DFT results

Hg$_3$CdS$_2$Se$_2$ in Cmm2 | PET-OMAD-S (machine-learned potential) | formation enthalpy -0.29 eV per atom
Li$_2$ZnThTe$_4$ in P2/m | PBEsol | formation enthalpy -0.81 eV per atom
Co4Mn3NiB4 in Amm2 | r2SCAN (remark: doubtful) | formation enthalpy -0.27 eV per atom
Li$_2$AgSn in F$\bar{4}$3m | r2SCAN | formation enthalpy -0.39 eV per atom
Cs2AuCl in P4/mmm | PBEsol | formation enthalpy -1.08 eV per atom
CsMgTlF$_4$ in I4mm | r2SCAN+D3(BJ) | formation enthalpy -3.07 eV per atom
Heusler MgNi$_2$In | TM | formation enthalpy -0.20 eV per atom
MgHf$_2$C in R3m | rSCAN (remark: doubtful: it includes the strain energy of another functional's geometry) | formation enthalpy -0.58 eV per atom
LaBiIn$_2$O$_6$ in Imm2 | PBEsol | formation enthalpy -1.95 eV per atom
Al$_3$P$_2$As in P3m1 | PET-OMAD-S (machine-learned potential) | formation enthalpy -0.52 eV per atom
Ca2PtNi3 in R-3m | r2SCAN-L | formation enthalpy -0.44 eV per atom
WV$_3$N$_4$ in Cmm2 | r2SCAN | formation enthalpy -1.14 eV per atom
RbZnI$_3$ in Cmc2$_1$ | WC (remark: doubtful: it includes the strain energy of another functional's geometry) | formation enthalpy -1.11 eV per atom
TaP in P$\bar{6}$2m | PBEsol | formation enthalpy -0.38 eV per atom
SrCu2Al3 in P6/mmm | PBEsol | formation enthalpy -0.30 eV per atom
Mg$_3$Rh$_2$Cu in P4/mmm | r2SCAN | formation enthalpy -0.37 eV per atom
Sr$_2$Pd in Fm$\bar{3}$m | PBEsol | formation enthalpy -0.39 eV per atom
AlGa$_3$Sb$_3$As in Pm | LDA (remark: doubtful: it includes the strain energy of another functional's geometry) | formation enthalpy -0.16 eV per atom
LiCuGa$_2$Se$_2$S$_2$ in C2 | HSE06 | formation enthalpy -0.89 eV per atom
tetragonal scheelite BiVO4 in I41/a | HSE06 | formation enthalpy -1.95 eV per atom
Al$_4$SbBi$_3$ in P$\bar{4}$3m | PET-OMAD-S (machine-learned potential) | formation enthalpy 0.06 eV per atom
AuSn in Fm-3m | SCAN (remark: doubtful: it includes the strain energy of another functional's geometry) | formation enthalpy -0.19 eV per atom [measured: AuSn (nickel arsenide structure, P63/mmc): formation enthalpy = -31 kJ/mol]
W$_2$TiC$_3$ in I4/mmm | PBEsol | formation enthalpy -0.28 eV per atom
Ti$_2$PdN in P6$_3$/mmc | MS2 | formation enthalpy -1.20 eV per atom
Cr$_4$N in Cmmm | PBEsol (remark: doubtful: it relaxed to a cell whose proportions differ from the given one's by over 8%) | formation enthalpy -0.19 eV per atom
MgTiIrZn in F$\bar{4}$3m | rVV10 | formation enthalpy -0.44 eV per atom
Zn$_2$HgPI$_3$ in Pm | PBEsol | formation enthalpy -0.49 eV per atom
orthorhombic Cd3SSeTe in No. 44 | PBEsol | formation enthalpy -0.51 eV per atom
Ca$_2$IrZnC in P4/mmm | r2SCAN | formation enthalpy -0.35 eV per atom
KSrP in R$\bar{3}$m | MS2 (remark: doubtful: it includes the strain energy of another functional's geometry) | formation enthalpy -0.71 eV per atom
Ta$_4$AlGe in I422 | LDA (remark: doubtful: it includes the strain energy of another functional's geometry) | formation enthalpy -0.26 eV per atom
Cu$_3$SbS$_4$ in P$\bar{4}$3m | SCAN (remark: doubtful: it includes the strain energy of another functional's geometry) | formation enthalpy -0.30 eV per atom [measured: Cu3SbS4 (I-42m): formation enthalpy = -248 kJ/mol, or -0.321 eV/atom (powder, 298 K, EMF)]